Computed values

With PBEsol, we obtain for Bi2SnTe (I-42d) a formation energy from the elements of 0.2 eV per atom.
Calculations on NbCdGa₂ (P4/mmm, No. 123) with r²SCAN (remark: without LO-TO splitting) yield a highest Γ-point phonon frequency of 211 cm-1.
With HSE12, we obtain for Co₄Hf₃Ga (Im3̄m, No. 229) a calculated bandgap energy of 0.0 eV.
With r²SCAN+D4, we obtain for AlGaSSe₂ (Cc, No. 9) (remark: doubtful) an electron effective mass of 0.30 m₀.
With HSEsol+SOC, we obtain for CoSn₂ (I4/mcm, No. 140) an average DOS within approximately ±0.2 eV of the Fermi level of 0.309 states/eV per atom.
Calculations on LaRuSi₃ (I4mm, No. 107) with PET-OMat-S (machine-learned potential) (remark: without LO-TO splitting) yield a highest Γ-point phonon frequency of 376 cm-1.
With HSE06, we obtain for Ag₄TiTe₂S₂ (C2, No. 5) an average distance from Te to its 5 nearest neighbors of 2.788 Å and an average distance from S to its 5 nearest neighbors of 2.520 Å.
Calculations on Ti₃CuAl₂ (P2/m, No. 10) with r²SCAN yield an average DOS within approximately ±0.2 eV of the Fermi level of 0.969 states/eV per atom, an intraband plasma frequency ωp (isotropic average) of 3.874 eV and an orientationally averaged ρλ figure of merit of 10.35 10⁻¹⁶ Ω m².
Calculations on CsCuC₂ (P4₂/mmc, No. 131) with PBEsol yield a volume per atom of 27 Å^3/atom.
With r²SCAN+D3(BJ), we obtain for Ag₂ScInS₄ (I4̄, No. 82) ([001]–[100] shear strain: +1.2%) an energy difference ΔE with respect to the unstrained lattice of 0.155 meV/atom and a shearing stress (τ) of 0.172 GPa.
Calculations on ordered Ga₀.₅Al₀.₅N (R3̄m, No. 166) (ε_[112̄0] = +2.4%, uniaxial) with r²SCAN (remark: doubtful: two programs disagree under PBEsol) yield a κph(300 K) perpendicular to the c axis of 15.79 W/m·K.
Calculations on TiTa₂CN₂ (P3m1, No. 156) with PET-OMat-S (machine-learned potential) yield a formation energy from the elements of -1.0 eV per atom.
Calculations on VTiCN (R3m, No. 160) (P = 7.5 GPa) with SevenNet-l3i5 (machine-learned potential) yield a lowest q = 0 optical phonon frequency ν_opt (minus sign if imaginary) of 146.1 cm-1.
Calculations on ScTiP₂ (I4₁/amd, No. 141) (in the unit cell of ScHfP₂) with PBEsol yield a ρ(300 K) of 50 μΩ cm.
Calculations on VGeAs (I4mm, No. 107) with N12 yield a lowest q = 0 optical phonon frequency ν_opt (minus sign if imaginary) of 168.6 cm-1.
With HSE06, we obtain for HfNbV₂C₄ (P2/m, No. 10) an average DOS within approximately ±0.2 eV of the Fermi level of 0.352 states/eV per atom.
With MS-PBEl, we obtain for KLa₂F₇ (Cmmm, No. 65) an electron effective mass of 0.80 m₀.
Experiment gives unstrained CdTe (F-43m) a volume of 34.01 Å³/atom (diffraction). With vdW-DF2, we obtain for zinc-blende CdTe ((111)-plane biaxial strain: +2%) a volume per atom of 40 Å^3/atom.
With HSE06, we obtain for Ba₂TiSnO₆ (Fm3̄m, No. 225) a calculated bandgap energy of 4.5 eV.
With OFR2, we obtain for Pb₂AlTaO₆ (Fm3̄m, No. 225) ((001)-plane biaxial strain: -1%) a volume per atom of 12 Å^3/atom.
With LAK, we obtain for ordered Sn₀.₂₅Si₀.₇₅ (Cmcm, No. 63) (under biaxial strain of -3% in the (001) plane, other dimensions fixed) an average DOS within approximately ±0.2 eV of the Fermi level of 0.071 states/eV per atom.
As measured, unstrained ZnCN2 (I-42d) has a volume of 13.16 Å³/atom (293 K, diffraction). Calculations on ZnCN2 (R-3m) (-0.8% biaxial strain in the (11-20) plane) with mBEEF yield a volume per atom of 11 Å^3/atom.
Calculations on Mg₄GeSe₃S₂ (Cm, No. 8) with r²SCAN yield a lattice parameter along the a axis of 12.08 Å, a lattice parameter b of 5.440 Å, a lattice constant c of 8.544 Å, a density of 3.937 g/cc, a mean NN distance of 2.639 Å and a β (conventional cell) of 135.0 degrees.
Calculations on TiPtCu (P4/nmm) with MACE-MPA-0 (machine-learned potential) yield a Voigt–Reuss–Hill shear modulus of 50.54 GPa, an E_VRH of 137.7 GPa, a second-order elastic constant C11 of 202.2 GPa, a second-order elastic constant C12 of 185.9 GPa, a second-order elastic constant C13 of 106.0 GPa and a second-order elastic constant C33 of 301.1 GPa.
Calculations on YPd₂As₂ (P3̄m1, No. 164) with PBEsol yield an average DOS within approximately ±0.2 eV of the Fermi level of 0.590 states/eV per atom, a Voigt–Reuss–Hill shear modulus of 37.99 GPa, an E_VRH of 102.4 GPa, a second-order elastic constant C11 of 166.1 GPa, a second-order elastic constant C12 of 85.33 GPa and a second-order elastic constant C13 of 88.82 GPa.
With HSE06, we obtain for CsCo2P2 (I4/mmm) (-1.6% uniaxial strain along [001]) a volume per atom of 19 Å^3/atom.
Calculations on Au₂Ga₂Se₃Te (C2, No. 5) with HSE06 yield a formation energy from the elements of -0.4 eV per atom.
Calculations on RbTlS (R3m) with r²SCAN yield a lowest q = 0 optical phonon frequency ν_opt (minus sign if imaginary) of 63.66 cm-1, an orientationally averaged electronic relative permittivity εr,∞ of 5.026 and an isotropically averaged refractive index n(λ → ∞) of 2.242.
With G0W0+BSE, we obtain for ordered Mg₀.₅Zn₀.₅O (P4/nmm, No. 129) (superlattice with a 2 + 2 repeat) a 589 nm refractive index with excitonic contributions included of 1.913.
Calculations on CClF₃ (Cmc2₁, No. 36) (P = 8 GPa) with DD-r²SCANH yield a calculated minimum vertical band gap of 11.49 eV.
Calculations on TiSi₂C₃ (Imm2, No. 44) with SCAN+rVV10 yield a volume per atom of 11 Å^3/atom.
With HSEsol, we obtain for Ti2SSeTe2 (P3m1) a calculated bandgap energy of 0.0 eV.